Simulation summary

[PBE] TiMoHf2 (space group Fm-3m): ν_VRH = 0.372, vL (polycrystal) = 4.070 km s⁻¹, polycrystalline shear wave velocity = 1.838 km s⁻¹, elastic-constant Debye temperature TD = 230.7 K
[PBEsol] cubic BaMoO3: ν_VRH = 0.281, vL (polycrystal) = 6.784 km s⁻¹, polycrystalline shear wave velocity = 3.745 km s⁻¹, elastic-constant Debye temperature TD = 529.6 K
[PBEsol] cubic perovskite LiSrH3: ν_VRH = 0.104, vL (polycrystal) = 6.084 km s⁻¹, polycrystalline shear wave velocity = 4.046 km s⁻¹, elastic-constant Debye temperature TD = 598.1 K
[LDA] c-BP: ν_VRH = 0.136, Vickers hardness (empirical model) = 25.35 GPa, vL (polycrystal) = 11.43 km s⁻¹, polycrystalline shear wave velocity = 7.420 km s⁻¹, elastic-constant Debye temperature TD = 1077 K; vs measured: Poisson's ratio = 0.19, microindentation hardness = 32 GPa (sphalerite, 100 g load), Debye temperature = 950 K (calorimetric, T→0 limit from published cryogenic heat capacities)
[LDA] rock-salt KBr (space group Fm-3m): ν_VRH = 0.298, vL (polycrystal) = 3.333 km s⁻¹, polycrystalline shear wave velocity = 1.788 km s⁻¹, elastic-constant Debye temperature TD = 187.1 K; vs measured: Poisson's ratio = 0.276 (298 K, adiabatic, Hill average of single-crystal elastic constants, ultrasonic), longitudinal speed of sound = 3.051 km/s (rock salt, single crystal, 300 K, Hill average of single-crystal constants, ultrasonic pulse), transverse speed of sound = 1.685 km/s (NaCl structure, polycrystal, derived from elastic constants and density, VRH average), Debye temperature = 177 K (rock salt)
[PBEsol+U] cubic SrTiO3: ν_VRH = 0.235, vL (polycrystal) = 8.141 km s⁻¹, polycrystalline shear wave velocity = 4.790 km s⁻¹, elastic-constant Debye temperature TD = 692.7 K; vs measured: Poisson's ratio = 0.232 (bulk), longitudinal speed of sound = 8.029 km/s (perovskite, cubic, 298 K, Hill average of single-crystal constants, ultrasonic pulse), transverse speed of sound = 4.778 km/s (perovskite, cubic, 298 K, Hill average of single-crystal constants, ultrasonic pulse), Debye temperature = 490 K
[PBEsol] SnS2 (space group I-42d) (remark: doubtful): ν_VRH = 0.254
[PBE] CsPbI3 (space group Pm-3m), lattice fixed to that of CsPbBr3: ν_VRH = 0.356
[PBE] B2 NiGa: ν_VRH = 0.375
[PBEsol] CdZnGa4O8 (space group F-43m), lattice fixed to that of CdZnIn4O8: ν_VRH = 0.310
[PBE] pyrite-type PtSb2 (space group Pa-3): ν_VRH = 0.278, vL (polycrystal) = 4.145 km s⁻¹, polycrystalline shear wave velocity = 2.297 km s⁻¹, elastic-constant Debye temperature TD = 266.4 K; vs measured: Debye temperature = 325 K (single crystal, 300 K, calorimetric, approximate, heat capacity)
[r2SCAN] zinc-blende GaAs (space group F-43m): ν_VRH = 0.238, Vickers hardness (empirical model) = 7.101 GPa, vL (polycrystal) = 5.109 km s⁻¹, polycrystalline shear wave velocity = 2.994 km s⁻¹, elastic-constant Debye temperature TD = 348.1 K; vs measured: Poisson's ratio = 0.25, Knoop hardness = 750 kgf/mm² (50 g load), longitudinal speed of sound = 5.24 km/s, transverse speed of sound = 3.35 km/s (300 K), Debye temperature = 345 K (calorimetric, low-temperature T^3 limit of the heat capacity)